Calculated properties

Q: What does GGA-PBEsol give for ordered Si0.5Ge0.3Sn0.2 in No. 160 (-2.4% [0001] uniaxial strain)?
A: The D(E) averaged from about 0.2 eV below to about 0.2 eV above E_F is 0.058 states/eV per atom, the ΔE vs. the undeformed cell is 6.164 meV atom⁻¹ and the σ (uniaxial, tension positive) is -3.372 GPa.

Task: estimate the LAK result for HgSnNAs in No. 160.
Answer: D(E) averaged from about 0.2 eV below to about 0.2 eV above E_F 0.455 states/eV per atom and mean Fermi velocity ⟨v_F⟩ 3.940 10⁵ m/s

Task: estimate the WC result for ordered Hf0.5Zr0.5Se2 in No. 65 (same cell size and shape as HfVSe4).
Answer: D(E) averaged from about 0.2 eV below to about 0.2 eV above E_F 0.105 states/eV per atom

Q: What does GGA-PBEsol give for fluorite-type MgH2?
A: The D(E) averaged from about 0.2 eV below to about 0.2 eV above E_F is 0.085 states/eV per atom and the relative energy (rutile phase = 0) is 90.04 meV atom⁻¹.

Task: estimate the GGA-PBEsol result for EuPdCdCu in No. 216 (remark: doubtful).
Answer: D(E) averaged from about 0.2 eV below to about 0.2 eV above E_F 1.263 states/eV per atom and spin polarization near E_F 70.28 %

Q: What does GGA-PBE give for IrPdNi2Ge4 in No. 6 (remark: doubtful: the average over energy may be far from the value at the Fermi level itself, and can even change the other way)?
A: The D(E) averaged from about 0.2 eV below to about 0.2 eV above E_F is 0.324 states/eV per atom.

Q: What does GGA-PBE give for LiAg2 in P-3m1?
A: The D(E) averaged from about 0.2 eV below to about 0.2 eV above E_F is 0.295 states/eV per atom and the mean Fermi velocity ⟨v_F⟩ is 10.95 10⁵ m/s.

Task: estimate the GGA-PBE result for rutile WO2 in No. 136.
Answer: D(E) averaged from about 0.2 eV below to about 0.2 eV above E_F 0.280 states/eV per atom

Task: estimate the GGA-PBEsol result for FeSi in No. 198 (same cell size and shape as RuSi).
Answer: D(E) averaged from about 0.2 eV below to about 0.2 eV above E_F 0.899 states/eV per atom, spin polarization near E_F -71.63 %, G_H 69.05 GPa, Hill Young's modulus E_H 158.9 GPa, C11 141.2 GPa and C12 43.21 GPa
In experiments on unstrained FeSi (P213), the shear modulus is 116.5 GPa (ultrasonic interferometry with synchrotron X-rays), the Young's modulus is 310 GPa, the C11 is 316.7 GPa (single crystal, 300 K) and the C12 is 105.8 GPa (single crystal, 6.5 K, ultrasonic pulse-echo).

Task: estimate the WC result for ordered W0.5Mo0.5 in No. 166 (remark: doubtful: the k-mesh, or the interpolation on it, may be too coarse).
Answer: D(E) averaged from about 0.2 eV below to about 0.2 eV above E_F 0.778 states/eV per atom and mean Fermi velocity ⟨v_F⟩ 6.773 10⁵ m/s

Task: estimate the DFT-LDA result for Ta2Nb4C3 in No. 12 (C2/m chemical order, 44% hetero-pairs).
Answer: D(E) averaged from about 0.2 eV below to about 0.2 eV above E_F 0.382 states/eV per atom and total energy with respect to the C2/m configuration with 50% unlike-atom pairs 0.060 meV atom⁻¹

Task: estimate the DFT-LDA result for TaNbC in No. 156 (ε_biax = +0.75% in the (0001) plane).
Answer: D(E) averaged from about 0.2 eV below to about 0.2 eV above E_F 0.340 states/eV per atom, ΔE vs. the undeformed cell 2.952 meV atom⁻¹ and ⟨σ_∥⟩ (tension positive) 4.184 GPa